Simulation summary

| formula | space group | system | functional | remark | result | experimental value |
|---|---|---|---|---|---|---|
| V | Pm-3n, No. 223 | - | r2SCAN+D3(BJ)-ATM | - | volume 13.4 Å³ per atom | V (Im-3m): volume = 13.83 Å³/atom (diffraction) |
| copper oxide CuO | I4/m, No. 87 | (100) surface, 6.8 Å thin film | PBEsol | - | E_vac − EF 4.78 eV | CuO (tenorite, C2/c): work function = 5.3 eV |
| Pt-Cu compound Pt3Cu7 | P-1, No. 2 | neutral copper vacancy (site 1 of 4), Pt-rich environment, 30 atoms per supercell | HSE06 | doubtful: it includes the strain energy of another functional's geometry | E_f 1.15 eV | - |
| zirconium carbide Zr3C2 | R-3m, No. 166 | (11-20) surface, 9.9 Å thin film | SevenNet-l3i5 (machine-learned potential) | - | E_surf 2.16 J/m² | - |
| MgScCu2Ga2 | P-3m1 | (11-20) surface, 4.2 Å film | LDA | doubtful: it includes the strain energy of another functional's geometry | E_surf 1.48 J/m² | - |
| NaUO3 | Pnma | Cl substituting for O (4-fold site), 1 in 24 | PBEsol+U | - | total magnetization of the cell 9 μ_B; largest atomic spin magnetic moment 1.206 μ_B | - |
| Ba-Au-Ga compound BaAu2Ga2 | P4/nmm, No. 129 | indium incorporated on the gallium sublattice (4-fold site), 1 of 16 replaced | HSE06 | - | substitution energy -0.01 eV | - |
| Ba-Ca-Mg compound BaCa6Mg2 | P4/mmm, No. 123 | neutral magnesium vacancy, 36-atom host supercell, chemical potentials taken from the elemental phases | r2SCAN | - | E_f 0.29 eV | - |
| titanium manganese silicide Ti2Mn3Si | P63/mmc, No. 194 | neutral silicon vacancy, 36 atoms/cell | HSE03 | - | DOS near EF (about ±0.4 eV) 0.653 states/eV per atom | - |
| lanthanum manganese zinc nitride La2MnZnN | P4/mmm, No. 123 | neutral zinc vacancy, 30 atoms/cell | r2SCAN | - | DOS near EF (about ±0.4 eV) 0.609 states/eV per atom; total magnetization of the cell 0.000 μ_B; largest atomic spin magnetic moment 3.136 μ_B | - |
| scandium boride ScB4 | P4/mbm, No. 127 | - | PBEsol | - | DOS near EF (about ±0.4 eV) 0.134 states/eV per atom | - |
| MgRh2 | Fd-3m | - | r2SCAN | - | unit cell dimension a 7.238 Å | - |
| barium vanadium sulfide Ba2VS4 | P21/m, No. 11 | neutral sulfur vacancy (site 1 of 3), 28 atoms/cell | PBEsol | - | DOS near EF (about ±0.4 eV) 0.436 states/eV per atom; spin polarization near the Fermi level 89.98 %; total magnetization of the cell 6 μ_B; largest atomic spin magnetic moment 1.716 μ_B | - |
| Ba8Sb3AsH4 | I4mm, No. 107 | - | PBEsol | - | calculated band gap Eg 0.55 eV | - |
| Co-Pt-Ni compound Co2Pt2Ni3 | R3m, No. 160 | copper incorporated on the nickel sublattice (site 2 of 3), with 16.7% copper | PBEsol | - | unit cell dimension a 2.608 Å; lattice parameter c 43.30 Å; average bond length at the dopant site (12 nearest neighbors) 2.597 Å; ΔV_atom/V_atom 0.644 % | - |
| KBrF6 | R-3m | - | HSE06 | - | unit cell dimension a 7.728 Å; lattice parameter c 7.496 Å; D_calc 2.993 g/cm³; average nearest-neighbour interatomic distance 1.999 Å; minimum atomic pair distance r_min 1.860 Å | - |